First-principles data

Task: estimate the DFT (LDA) result for SrPtZn2 in #160.
Answer: volume 21.3 Å³ per atom

Q: What does hybrid DFT (HSE06) give for Sc2S in #186?
A: The volume is 20.5 Å³ per atom.

Task: estimate the MACE-MPA-0 (machine-learned potential) result for CsO in #64.
Answer: volume 28.5 Å³ per atom
Measurements on CsO (Immm) find a volume of 26.11 Å³/atom (diffraction).

Q: What does DFT-PBEsol give for ordered PbHf0.5Zr0.5O3 in #146 (remark: doubtful: the cell may not be fully relaxed)?
A: The volume is 16.5 Å³ per atom.

Q: What does PET-OMat-S (machine-learned potential) give for CuAlCl4 in #5?
A: The volume is 27.3 Å³ per atom.
Experimentally, CuAlCl4 (Pna21) has a volume of 25.06 Å³/atom (293 K, diffraction).

Task: estimate the PET-MAD-S 1.6+D3(BJ) (machine-learned potential) result for KGeP in #156.
Answer: volume 24.6 Å³ per atom

Task: estimate the DFT (LDA) result for AlW3 in #123.
Answer: volume 15.0 Å³ per atom

Task: estimate the r2SCAN+D3(BJ) result for 3R-CuInO2.
Answer: volume 13.5 Å³ per atom
In the lab, it shows a volume of 13.60 Å³/atom (diffraction).

Q: What does PET-MAD-S 1.6 (machine-learned potential) give for InAl2P2As in P3m1 (+3% biaxial strain in the (10-10) plane)?
A: The volume is 23.9 Å³ per atom.

Task: estimate the DFT-PBEsol result for MgZnTe2 in Pmn21.
Answer: volume 30.6 Å³ per atom

Q: What does DFT (r2SCAN) give for Hg2MgSe2Te in #119?
A: The volume is 30.3 Å³ per atom.

Q: What does DFT (LDA) give for CsNaPdO2 in #12?
A: The volume is 17.6 Å³ per atom.

Task: estimate the DFT (r2SCAN) result for BSi2As in #122 (P = 1.5 GPa).
Answer: volume 16.0 Å³ per atom

Q: What does r2SCAN+rVV10 give for TiRuNiAl in F-43m?
A: The volume is 13.2 Å³ per atom.

Task: estimate the hybrid DFT (HSE06) result for TaMoNiAl in #216.
Answer: volume 14.6 Å³ per atom

Task: estimate the DFT-PBEsol result for moganite (SiO2) in #15 ((100)-plane biaxial strain: +3%).
Answer: volume 13.8 Å³ per atom
Measurements on unstrained SiO2 (C2/c) find a volume of 12.67 Å³/atom (298 K, diffraction).

Task: estimate the r2SCAN+D4 result for ordered Mg0.5Zn0.5O in #31 ((001)-plane biaxial strain: +0.8%).
Answer: volume 12.3 Å³ per atom

Q: What does DFT-PBEsol give for Sr2AsCl in #166 ((0001)-plane biaxial strain: +2%)?
A: The volume is 30.7 Å³ per atom.

Q: What does DFT-PBEsol give for ordered Cd0.25Hg0.25Zn0.5Se in #160?
A: The volume is 25.3 Å³ per atom.

Q: What does rMS-RPBEl give for PdNiCuGa in I-4m2?
A: The volume is 12.6 Å³ per atom.

Task: estimate the DFT (LDA) result for Ag4PbSiS6 in #8.
Answer: volume 21.8 Å³ per atom

Q: What does SCAN+rVV10 give for K2H2Te in #15?
A: The volume is 26.8 Å³ per atom.

Task: estimate the PET-OMat-S (machine-learned potential) result for CoVO3 in Cmcm.
Answer: volume 14.5 Å³ per atom

Q: What does hybrid DFT (HSE06) give for Mo2SiP in #31?
A: The volume is 14.4 Å³ per atom.